First-principles data

[PBEsol] BeSiP2 in I-42d, #122: V/N = 16.6 Å³/atom
[PBEsol] MnV2B4 in Imm2, #44: V/N = 8.1 Å³/atom
[r²SCAN] In6Al3GaP10 in Pm: V/N = 23.5 Å³/atom
[PBEsol] ZrRuFeSn in P-43m, #215: V/N = 15.5 Å³/atom
[EAM (force field)] Ta5Co in Cmmm: V/N = 16.9 Å³/atom
[rVV10] Cs2LiAgBr2Cl2 in Pmm2, #25: V/N = 31.9 Å³/atom
[r²SCAN+rVV10] Co2Sn3 in P6_3/mmc, #194: V/N = 18.1 Å³/atom
[SCAN+rVV10] ZrTa6W in Pm-3, #200: V/N = 18.0 Å³/atom
[PBEsol] Ti3CuZn2 in P4/mmm, #123: V/N = 14.5 Å³/atom
[PBEsol] Rb3RhH6 in Fm-3m, #225: V/N = 15.9 Å³/atom
[EAM (force field)] Ag7Cu2 in P-3m1, #164: V/N = 16.0 Å³/atom
[PET-MAD-S 1.6+D3(BJ) (machine-learned potential)] ordered WS1.5Te0.5 in C2/m, #12: V/N = 19.8 Å³/atom
[PBEsol] PdFe2CoNi in P4mm: V/N = 11.8 Å³/atom
[SevenNet-0 (machine-learned potential)] AgGaO2 in Pna21: V/N = 14.2 Å³/atom [experiment: volume = 13.59 Å³/atom (293 K, diffraction)]
[sX-LDA] Al2TeSe4 in I4/m, #87: V/N = 24.6 Å³/atom
[PET-OMAD-S (machine-learned potential)] Ba2SrIn2As4 in C2/m: V/N = 29.2 Å³/atom
[HSE06+D3] ordered ZnTe0.25Se0.75 in R-3m, #166: V/N = 24.6 Å³/atom
[r²SCAN] KBrF6 in R-3m, #166: V/N = 15.1 Å³/atom
[LDA] GaSe in Cm: V/N = 23.4 Å³/atom [experiment: GaSe (P63/mmc): volume = 24.13 Å³/atom (diffraction)]
[PBEsol] TiRhP in P-62m, #189: V/N = 13.5 Å³/atom
[PBEsol] CdCo3O4 in Pm-3m, #221 (remark: not the ground state): V/N = 10.3 Å³/atom
[PBEsol] Ag6AsPO8 in R3, #146: V/N = 13.8 Å³/atom
[PET-OMat-S (machine-learned potential)] RuCo4Ga3 in P4/mmm: V/N = 12.1 Å³/atom
[PBEsol] ordered Mg0.4Cd0.1Hg0.5Te in C2, #5: V/N = 34.0 Å³/atom